With PBEsol, we obtain for Ti₃MoCN₃ [No. 38] ((001) biaxial strain, ε = -3%) a lattice constant a of 2.905 Å, a lattice constant b of 5.818 Å, a lattice constant c of 8.678 Å, a density of 6.648 g/cm³, a mean distance to the nearest neighbour of 2.039 Å and a shortest distance from Mo to its first shell of neighbours of 2.076 Å. With r²SCAN, we obtain for Al₂PAs [No. 160] a lattice constant a of 3.943 Å, a lattice constant c of 19.32 Å, a density of 3.061 g/cm³ and a mean distance to the nearest neighbour of 2.395 Å. With r²SCAN, we obtain for In2Ge2O7 [Fd-3m] a lattice constant a of 9.755 Å, a density of 6.968 g/cm³, a mean distance to the nearest neighbour of 1.949 Å, a shortest distance from In to its first shell of neighbours of 2.112 Å and a longest distance from In to its first shell of neighbours of 2.112 Å. Calculations on barium indium niobate [No. 123] ((001) biaxial strain, ε = +1%) with PBEsol yield a lattice constant a of 4.162 Å, a lattice constant c of 8.328 Å, a density of 6.657 g/cm³, a mean distance to the nearest neighbour of 2.183 Å, a shortest distance from Ba to its first shell of neighbours of 2.838 Å and a longest distance from Ba to its first shell of neighbours of 3.054 Å. With PBE, we obtain for Sr₆SiGeO₂ [No. 51] ((001) biaxial strain, ε = +1.6%) a lattice constant a of 10.34 Å, a lattice constant b of 7.279 Å, a lattice constant c of 7.142 Å, a density of 4.069 g/cm³, a mean distance to the nearest neighbour of 2.705 Å and a shortest distance from Ge to its first shell of neighbours of 3.170 Å. With PBE, we obtain for CuInSTe [No. 24] a lattice constant a of 5.917 Å, a lattice constant b of 5.954 Å, a lattice constant c of 11.95 Å, a density of 5.333 g/cm³, a mean distance to the nearest neighbour of 2.472 Å and a shortest distance from Te to its first shell of neighbours of 2.631 Å. With PBE, we obtain for Sc₅InN₆ [No. 10] (+1% [010] uniaxial strain) a lattice constant a of 5.554 Å, a lattice constant b of 3.251 Å, a lattice constant c of 7.850 Å, a density of 4.963 g/cm³, a mean distance to the nearest neighbour of 2.246 Å and a shortest distance from N to its first shell of neighbours of 2.208 Å. Calculations on La₃Si₂ [No. 127] with PBE yield a lattice constant a of 7.929 Å, a lattice constant c of 4.441 Å, a density of 5.625 g/cm³, a mean distance to the nearest neighbour of 2.908 Å, a shortest distance from Si to its first shell of neighbours of 2.450 Å and a longest distance from Si to its first shell of neighbours of 2.450 Å. In experiments on La3Si2 (P4/mbm), a = 7.87, c = 4.5 Å and the density is 5.633 g/cm³ (X-ray). With rev-vdW-DF2, we obtain for Mo₄Se₃Te₅ [No. 6] a lattice constant a of 5.967 Å, a lattice constant b of 3.447 Å, a lattice constant c of 13.70 Å, a density of 7.418 g/cm³, a mean distance to the nearest neighbour of 2.624 Å and a β of the conventional cell of 90.03 °. With PBEsol, we obtain for Sn2GeTe3 [P-3m1] a lattice constant a of 4.323 Å, a lattice constant c of 10.85 Å, a density of 6.555 g/cm³, a mean distance to the nearest neighbour of 3.056 Å, a shortest distance from Te to its first shell of neighbours of 2.982 Å and a longest distance from Te to its first shell of neighbours of 3.137 Å. With r²SCAN, we obtain for Cd2SeTe [P3m1] a lattice constant a of 4.488 Å, a lattice constant c of 7.344 Å, a density of 5.592 g/cm³, a mean distance to the nearest neighbour of 2.706 Å and a shortest distance from Cd to another atom of 2.659 Å. Calculations on Hg₂AsI [No. 160] with PBE+D3(BJ) yield a lattice constant a of 4.525 Å, a lattice constant c of 22.89 Å, a density of 7.400 g/cm³ and a mean distance to the nearest neighbour of 2.692 Å. With r²SCAN, we obtain for a free-standing 2D crystal of MoSeTe a lattice constant a of 3.439 Å, a mean distance to the nearest neighbour of 2.605 Å and a height between the outermost atoms of 3.450 Å. Calculations on MgZnTe₂ [No. 156] ((112̄0) biaxial strain, ε = +1.5%) with PBEsol yield a lattice constant a of 4.436 Å, a lattice constant c of 7.412 Å, a density of 4.599 g/cm³, a mean distance to the nearest neighbour of 2.686 Å, a shortest distance from Zn to its first shell of neighbours of 2.655 Å and a longest distance from Zn to its first shell of neighbours of 2.700 Å. Calculations on Tl3GeF7 [P4/mbm] (+1.6% biaxial strain in the (001) plane) with r²SCAN yield a lattice constant a of 8.076 Å, a lattice constant c of 5.845 Å, a density of 7.132 g/cm³, a mean distance to the nearest neighbour of 2.179 Å, a shortest distance from Ge to its first shell of neighbours of 1.809 Å and a longest distance from Ge to its first shell of neighbours of 1.814 Å. With PBEsol, we obtain for SnPbGe2 [P-4m2] a lattice constant a of 4.389 Å, a lattice constant c of 6.210 Å, a density of 6.540 g/cm³, a mean distance to the nearest neighbour of 2.675 Å, a shortest distance from Ge to its first shell of neighbours of 2.662 Å and a longest distance from Ge to its first shell of neighbours of 2.715 Å. Calculations on Ba₃B₆Ge₂O₁₆ [No. 2] ((001) biaxial strain, ε = -2%) with PBEsol yield a lattice constant a of 4.995 Å, a lattice constant b of 7.492 Å, a lattice constant c of 8.704 Å, a density of 4.692 g/cm³, a mean distance to the nearest neighbour of 1.593 Å and a shortest distance from O to its first shell of neighbours of 1.337 Å. With PBEsol, we obtain for Ba2LaCu3O7 [Pmmm] (+2% biaxial strain in the (001) plane) a lattice constant a of 3.947 Å, a lattice constant b of 3.994 Å, a lattice constant c of 11.48 Å, a density of 6.571 g/cm³, a mean distance to the nearest neighbour of 2.127 Å and a shortest distance from Cu to its first shell of neighbours of 1.844 Å. As measured, Ba2LaCu3O7 (La-123 structure, Pmmm) has a = 3.923, c = 11.782 Å (X-ray diffraction, on the paper's own axes). Calculations on BiVS₄ [No. 187] (ferromagnetic configuration) with PBE+D3(BJ) yield a lattice constant a of 3.414 Å, a lattice constant c of 11.88 Å, a density of 5.373 g/cm³ and a mean distance to the nearest neighbour of 2.567 Å. With PBE, we obtain for PbCdS₂ [No. 156] (at 1 gigapascals) a lattice constant a of 4.219 Å, a lattice constant c of 7.773 Å, a density of 5.318 g/cm³, a mean distance to the nearest neighbour of 2.622 Å, a shortest distance from Pb to its first shell of neighbours of 2.773 Å and a longest distance from Pb to its first shell of neighbours of 3.076 Å. Calculations on ScAl₃N₄ [No. 8] ((100) biaxial strain, ε = +1%) with r²SCAN yield a lattice constant a of 20.76 Å, a lattice constant b of 3.235 Å, a lattice constant c of 5.665 Å, a density of 3.299 g/cm³, a mean distance to the nearest neighbour of 1.910 Å and a shortest distance from N to its first shell of neighbours of 1.842 Å. Calculations on NbSSe [P-6m2] (+3% uniaxial strain along [0001]) with PBE+D3(BJ) yield a lattice constant a of 3.356 Å, a lattice constant c of 24.40 Å, a density of 5.692 g/cm³, a mean distance to the nearest neighbour of 2.521 Å, a shortest distance from Nb to its first shell of neighbours of 2.463 Å and a longest distance from Nb to its first shell of neighbours of 2.601 Å. With PBEsol, we obtain for Na₃V₆N₁₁ [No. 100] (at 5 gigapascals) a lattice constant a of 10.35 Å, a lattice constant c of 4.688 Å, a density of 3.499 g/cm³, a mean distance to the nearest neighbour of 1.891 Å, a shortest distance from Na to its first shell of neighbours of 2.561 Å and a longest distance from Na to its first shell of neighbours of 3.246 Å. With LDA, we obtain for famatinite-type Cu₃AsSe₄ (at 3 gigapascals) a lattice constant a of 5.423 Å, a lattice constant c of 10.73 Å, a density of 6.122 g/cm³, a mean distance to the nearest neighbour of 2.324 Å, a shortest distance from As to its first shell of neighbours of 2.425 Å and a longest distance from As to its first shell of neighbours of 2.425 Å. Experimentally, Cu3AsSe4 (I-42m) at ambient pressure has a = 5.57, c = 10.957 Å (298 K) and a density of 5.61 g/cm³. With PBEsol, we obtain for HfGeSi₄N₈ [No. 6] (+1.5% [010] uniaxial strain) a lattice constant a of 7.828 Å, a lattice constant b of 3.057 Å, a lattice constant c of 7.855 Å, a density of 4.757 g/cm³, a mean distance to the nearest neighbour of 1.764 Å and a shortest distance from Hf to its first shell of neighbours of 1.955 Å. With PBEsol, we obtain for Pb₂SSe [No. 166] (at 2 gigapascals) a lattice constant a of 4.196 Å, a lattice constant c of 20.54 Å, a density of 8.359 g/cm³, a mean distance to the nearest neighbour of 2.947 Å, a shortest distance from Se to its first shell of neighbours of 3.006 Å and a longest distance from Se to its first shell of neighbours of 3.006 Å. With PBEsol, we obtain for HfTi₃N₄ [No. 65] a lattice constant a of 6.054 Å, a lattice constant b of 8.580 Å, a lattice constant c of 3.039 Å, a density of 7.954 g/cm³ and a mean distance to the nearest neighbour of 2.129 Å. With PBE+U, we obtain for BaNiInF₇ [No. 15] a lattice constant a of 9.730 Å, a lattice constant b of 9.687 Å, a lattice constant c of 7.859 Å and a β of the conventional cell of 128.2 °. With PBE+U, we obtain for Fe₁₁CuO₁₆ [No. 5] a lattice constant a of 8.494 Å, a lattice constant b of 8.555 Å, a lattice constant c of 8.677 Å and a β of the conventional cell of 90.20 °. With r²SCAN+D3(BJ), we obtain for NbMo₃Se₈ [No. 25] (+3% [001] uniaxial strain) a lattice constant a of 3.323 Å, a lattice constant b of 12.79 Å, a lattice constant c of 5.968 Å, a density of 6.629 g/cm³, a mean distance to the nearest neighbour of 2.541 Å and a shortest distance from Nb to its first shell of neighbours of 2.564 Å. Calculations on pre-perovskite lead titanate with PBE yield a lattice constant a of 12.68 Å, a lattice constant c of 3.798 Å, a density of 6.591 g/cm³ and a mean distance to the nearest neighbour of 1.931 Å. Measurements on it find a = 12.385, c = 3.82 Å (293 K, synchrotron powder diffraction). Measurements on PbTiO3 (P4mm) find a density of 7.9 g/cm³ (single crystal). Calculations on schuetteite (Hg₃SO₆) [No. 152] with r²SCAN+D3(BJ) yield a lattice constant a of 7.097 Å, a lattice constant c of 10.01 Å, a density of 8.328 g/cm³, a mean distance to the nearest neighbour of 1.790 Å, a shortest distance from O to its first shell of neighbours of 1.474 Å and a longest distance from O to its first shell of neighbours of 2.137 Å. Measurements on it find a = 7.044, c = 10 Å (schuetteite) and a density of 8.32 g/cm³ (trigonal, experimental density).